Calculated properties

Experiment gives MgV2O6 (C2/m) a volume of 11.28 Å³/atom (diffraction). We ran r2SCAN+U on magnesium metavanadate (MgV<sub>2</sub>O<sub>6</sub>) in C2/c and found that its cell volume per atom is 15.8 Å³/atom.